[DD-r2SCANH] indium aluminum selenide (InAlSe3) (space group #9), Ti at the In position, 1/6 substitution (remark: doubtful): calculated largest gap near EF = 2.192 eV
[HSEsol] lithium yttrium molybdenum oxide (LiYMo3O8) (space group #156), S at the O position (next to 1 Li), 1/24 substitution: calculated largest gap near EF = 2.533 eV, calculated occupied-unoccupied gap = 2.533 eV
[HSE12s] indium gallium aluminum antimonide (InGaAl2Sb4) (space group #82), Tl at the In position, 1/5 substitution: calculated largest gap near EF = 1.277 eV, calculated occupied-unoccupied gap = 1.277 eV
[r2SCAN meta-GGA] mercury zinc sulfide (HgZnS2) (space group #6): calculated largest gap near EF = 0.754 eV, calculated occupied-unoccupied gap = 0.754 eV
[HSE06 hybrid DFT] Tl2SnF2Cl4 (space group #12), Hg at the Tl position, 1/8 substitution: calculated largest gap near EF = 1.613 eV, calculated occupied-unoccupied gap = 1.226 eV, total magnetic moment per cell = 1 μB, highest spin magnetic moment among all atomic sites = 0.496 μB
[r2SCAN+D3(BJ)] Cs2PdSeTe (space group #8), Br at the Te position, 1/7 substitution: calculated largest gap near EF = 0.435 eV, calculated occupied-unoccupied gap = 0.435 eV
[HSE06 hybrid DFT] WMoS2Te2, As at the S position (next to 1 Mo and 2 W) in a sheet, 1/12 substitution: calculated largest gap near EF = 0.824 eV, total magnetic moment per cell = 1 μB, highest spin magnetic moment among all atomic sites = 0.132 μB
[HSE06 hybrid DFT] InAl4PAs4 (space group #44), neutral H at an interstitial site, 50-atom simulation cell: calculated largest gap near EF = 1.824 eV, calculated occupied-unoccupied gap = 0.000 eV
[PBEsol0] PdGeSe3 (space group #12), Si at the Ge position, 1/6 substitution: calculated largest gap near EF = 2.263 eV, calculated occupied-unoccupied gap = 2.263 eV
[optB88-vdW] Ba3As2P (space group #189), neutral P on the As site, 36-atom simulation cell: calculated largest gap near EF = 0.367 eV, calculated occupied-unoccupied gap = 0.367 eV
[r2SCAN meta-GGA] CsNiF3 (space group R3m), neutral Ni vacancy (site 2 of 2), 30-atom cell (remark: doubtful: the run may have ended in a false, metastable or unconverged electronic or spin state): calculated largest gap near EF = 1.887 eV, calculated occupied-unoccupied gap = 0.000 eV
[HSE06 hybrid DFT] B4P2AsSb (space group Pmm2), neutral B-on-P antisite, 32-atom cell: calculated largest gap near EF = 0.875 eV, calculated occupied-unoccupied gap = 0.000 eV
[HSE06 hybrid DFT] mercury phosphide (HgP2) (space group #33), Cd at the Hg position, with 25% cadmium: calculated largest gap near EF = 1.915 eV, calculated occupied-unoccupied gap = 1.915 eV
[DD-RSH-CAM] ferroelectric lithium metaniobate (space group #161), Cr at the Nb position, 1/8 substitution (remark: doubtful): calculated largest gap near EF = 3.569 eV [measured: undoped LiNbO3 (R3c): band gap = 3.97 eV (optical absorption edge)]
[r2SCANh] OsCl4 (osmium(IV) chloride) (space group #65), Bi at the Os position, 1/6 substitution (remark: doubtful: the moment doesn't fit the electron count, so bands are partly filled on this k-mesh): calculated largest gap near EF = 0.911 eV, calculated occupied-unoccupied gap = 0.000 eV, total magnetic moment per cell = 2 μB, highest spin magnetic moment among all atomic sites = 1.290 μB
[HSE06 hybrid DFT] mercury zinc telluride (Hg2Zn3Te5) (space group #8), Ga at the Hg position (site 1 of 2), 1/6 substitution: calculated largest gap near EF = 0.600 eV, calculated occupied-unoccupied gap = 0.000 eV
[HSE06 hybrid DFT] rubidium lead telluride (Rb2PbTe2) (space group #72), neutral Te vacancy, 30-atom simulation cell: calculated largest gap near EF = 1.169 eV, calculated occupied-unoccupied gap = 1.169 eV
[HSE06 hybrid DFT] KMgCl3 (potassium magnesium trichloride) (space group #127), Te at the Cl position (4-fold site), 1/24 substitution: calculated largest gap near EF = 2.484 eV, calculated occupied-unoccupied gap = 1.470 eV, total magnetic moment per cell = 1 μB, highest spin magnetic moment among all atomic sites = 0.537 μB
[DD-r2SCANH] Pb4S3Se (space group Cmmm): calculated largest gap near EF = 0.865 eV, calculated occupied-unoccupied gap = 0.865 eV
[HSE06 hybrid DFT] calcium magnesium oxide (Ca3MgO4) (space group #47), neutral Mg vacancy, 32-atom simulation cell: calculated largest gap near EF = 4.794 eV, calculated occupied-unoccupied gap = 0.189 eV, total magnetic moment per cell = 2 μB, highest spin magnetic moment among all atomic sites = 0.418 μB
[HSEsol] sodium vanadium bromide (Na3VBr6) (space group #5) (remark: doubtful): calculated largest gap near EF = 2.609 eV
[DSH] Mg2SnSiN4 (space group #121), P at the N position, with 25% phosphorus: calculated largest gap near EF = 1.588 eV, calculated occupied-unoccupied gap = 1.588 eV
[HSE06 hybrid DFT] thallium tantalum sulfide (Tl3TaS4) (space group #217), Pb at the Tl position, 1/12 substitution: calculated largest gap near EF = 2.898 eV, calculated occupied-unoccupied gap = 0.000 eV [measured: undoped Tl3TaS4 (I-43m): optical gap = 2.6 eV (optical transmittance edge)]
[B1WC] CrF5 (chromium(V) fluoride) (space group #57), Cl at the F position (site 3 of 4), 1/20 substitution (remark: doubtful): calculated largest gap near EF = 1.984 eV
[DD-PBE0] ZrTiS4 (space group C2/m), Br substituting for S (next to 2 Ti and 1 Zr), 1 in 24: calculated largest gap near EF = 0.806 eV, calculated occupied-unoccupied gap = 0.000 eV
[BEEF-vdW] spinel ZnGa2O4 (space group Fd-3m): calculated largest gap near EF = 2.358 eV, calculated occupied-unoccupied gap = 2.358 eV
[HSE06 hybrid DFT] GeSi7 (space group #115), P at the Si position (site 3 of 8), with 7.14% phosphorus: calculated largest gap near EF = 0.507 eV, calculated occupied-unoccupied gap = 0.000 eV
[r2SCAN meta-GGA] cadmium zinc telluride (Cd3Zn5Te8) (space group #25): calculated largest gap near EF = 1.415 eV, calculated occupied-unoccupied gap = 1.415 eV
[revPBE0] beta-cobaltous sulfate, neutral S vacancy, 48-atom simulation cell (remark: not the ground state; doubtful): calculated largest gap near EF = 2.026 eV, calculated occupied-unoccupied gap = 2.026 eV, total magnetic moment per cell = 24 μB, highest spin magnetic moment among all atomic sites = 2.769 μB
[revM06] KCN (space group Pmmn): calculated largest gap near EF = 8.904 eV, calculated occupied-unoccupied gap = 8.904 eV
[rVV10] Hf2Pt2S3Se5 (space group #156), neutral O at an interstitial site, 48-atom simulation cell: calculated largest gap near EF = 0.297 eV, calculated occupied-unoccupied gap = 0.297 eV
[DFT-LDA] Hf2ZrTi2S10 (space group P-3m1), neutral Ti vacancy, 45-atom cell: calculated largest gap near EF = 0.350 eV, calculated occupied-unoccupied gap = 0.350 eV